First-principles data

InAlPBi (Pm, monoclinic) by PET-OMAD-S+D3(BJ) (machine-learned potential) (remark: without LO-TO splitting) -> highest zone-center phonon 379 cm⁻¹
LiCdPO4 (I-4), +0.8% biaxial strain in the (110) plane by PBE (remark: without LO-TO splitting) -> highest zone-center phonon 963 cm⁻¹
Ga2InP2Sb (P3m1, trigonal) by r2SCAN (remark: without LO-TO splitting) -> highest zone-center phonon 360 cm⁻¹
WSeTe, two-dimensional structure by PBE (remark: without LO-TO splitting) -> highest zone-center phonon 275 cm⁻¹
VMoN2 (P-3m1, trigonal) by PBEsol (remark: without LO-TO splitting) -> highest zone-center phonon 644 cm⁻¹
BaCuGaP2 (I-4m2, tetragonal) by SevenNet-0 (machine-learned potential) (remark: without LO-TO splitting) -> highest zone-center phonon 265 cm⁻¹
Ga2SeS (P6_3mc, hexagonal), [1-100] axis strained by +2%, remaining dimensions unchanged by PBE+D3(BJ) (remark: without LO-TO splitting) -> highest zone-center phonon 328 cm⁻¹; vs lab value: unstrained GaSe0.5S0.5 (alloy, layered hexagonal, P63/mmc): highest zone-centre phonon = 340 cm⁻¹ (Raman spectroscopy)
InScO3 (P6_3/mmc, hexagonal) by PBE (remark: without LO-TO splitting) -> highest zone-center phonon 612 cm⁻¹
Zn4SnSiO8 (F-43m, cubic) by SevenNet-l3i5 (machine-learned potential) (remark: without LO-TO splitting) -> highest zone-center phonon 718 cm⁻¹
wurtzite aluminum arsenide (P6_3mc, hexagonal) by RPBE (remark: without LO-TO splitting) -> highest zone-center phonon 345 cm⁻¹; vs lab value: AlAs (zinc blende, F-43m): highest zone-centre phonon = 363 cm⁻¹ (Raman)
TlNaF2 (R-3m, rhombohedral), at the lattice parameters of KNaF2 by PBEsol (remark: without LO-TO splitting) -> highest zone-center phonon 307 cm⁻¹
PbHg4S5 (Imm2, orthorhombic) by LDA (remark: without LO-TO splitting) -> highest zone-center phonon 316 cm⁻¹
L12 Pt3Mn by PBEsol (remark: without LO-TO splitting) -> highest zone-center phonon 210 cm⁻¹
Pb2SnTiO6 (Fm-3m, cubic) by SevenNet-0 (machine-learned potential) (remark: without LO-TO splitting) -> highest zone-center phonon 766 cm⁻¹
cubic antiperovskite Ca3GeO (Pm-3m) by revPBE+D3(BJ) (remark: without LO-TO splitting) -> highest zone-center phonon 361 cm⁻¹
Ag2CrO4 (Cmcm) by PBEsol (remark: without LO-TO splitting) -> highest zone-center phonon 859 cm⁻¹
ThB6 (thorium hexaboride) (Pm-3m, cubic), (001) in-plane biaxial strain of -1.6% by r2SCAN (remark: without LO-TO splitting) -> highest zone-center phonon 1386 cm⁻¹
diamond (carbon) by AM05 (remark: without LO-TO splitting) -> highest zone-center phonon 1313 cm⁻¹; vs lab value: highest zone-centre phonon = 1332 cm⁻¹ (diamond, single crystal, Raman)
lonsdaleite-type tin by PBEsol (remark: without LO-TO splitting) -> highest zone-center phonon 190 cm⁻¹; vs lab value: Sn (beta-Sn, body-centred tetragonal, I41/amd): highest zone-centre phonon = 125.1 cm⁻¹ (300 K, Raman scattering)
HfTiO4 (hafnium titanate) (P-4m2, tetragonal) by SevenNet-l3i5 (machine-learned potential) (remark: without LO-TO splitting) -> highest zone-center phonon 688 cm⁻¹
InBi (indium bismuthide) (Pmmn, orthorhombic) by PBEsol (remark: without LO-TO splitting) -> highest zone-center phonon 117 cm⁻¹
Eu2AgCuAs2 (P-6m2, hexagonal) by MACE-MPA-0 (machine-learned potential) (remark: without LO-TO splitting) -> highest zone-center phonon 211 cm⁻¹
chalcopyrite ZnGeAs2 (I-42d), -2% uniaxial strain along [001] by CHGNet 0.3.0 (machine-learned potential) (remark: without LO-TO splitting) -> highest zone-center phonon 178 cm⁻¹; vs lab value: unstrained ZnGeAs2 (I-42d): highest zone-centre phonon = 276 cm⁻¹ (room-temperature micro-Raman)
Pb3CdSeTe3 (Pmmm), -3.6% uniaxial strain along [010], other dimensions held by PBEsol (remark: without LO-TO splitting) -> highest zone-center phonon 125 cm⁻¹
MgCdTe2 (P4/mmm) by PBE (remark: without LO-TO splitting) -> highest zone-center phonon 132 cm⁻¹
cuprite (cuprous oxide), uniaxial strain ε = -0.75% along [001] by PBE (remark: without LO-TO splitting) -> highest zone-center phonon 620 cm⁻¹; vs lab value: unstrained Cu2O (Pn-3m): highest zone-centre phonon = 79 meV (Γ4- (Γ15-) mode)
InGaTe2 (I4/mcm, tetragonal), +3.6% biaxial strain in (001), no Poisson relaxation by r2SCAN (remark: without LO-TO splitting) -> highest zone-center phonon 224 cm⁻¹
Zn2SSe (P3m1, trigonal), uniaxial strain ε = +1.5% along [11-20] by PBE (remark: without LO-TO splitting) -> highest zone-center phonon 284 cm⁻¹
WMo (Cmme, orthorhombic), P = 12 GPa by PBEsol (remark: without LO-TO splitting) -> highest zone-center phonon 279 cm⁻¹
α-cristobalite silica (P4_12_12, tetragonal), [001] axis strained by -1.5%, remaining dimensions unchanged by SevenNet-0 (machine-learned potential) (remark: without LO-TO splitting) -> highest zone-center phonon 1161 cm⁻¹; vs lab value: unstrained SiO2 (P41212): highest zone-centre phonon = 1196 cm⁻¹ (powder, infrared spectroscopy)
chalcopyrite magnesium silicon nitride by PBE (remark: without LO-TO splitting) -> highest zone-center phonon 850 cm⁻¹; vs lab value: MgSiN2 (wurtzite-derived orthorhombic, Pna21): highest zone-centre phonon = 1026 cm⁻¹ (powder, Raman)
KAlZr2O6 (Amm2) by SevenNet-l3i5 (machine-learned potential) (remark: without LO-TO splitting) -> highest zone-center phonon 839 cm⁻¹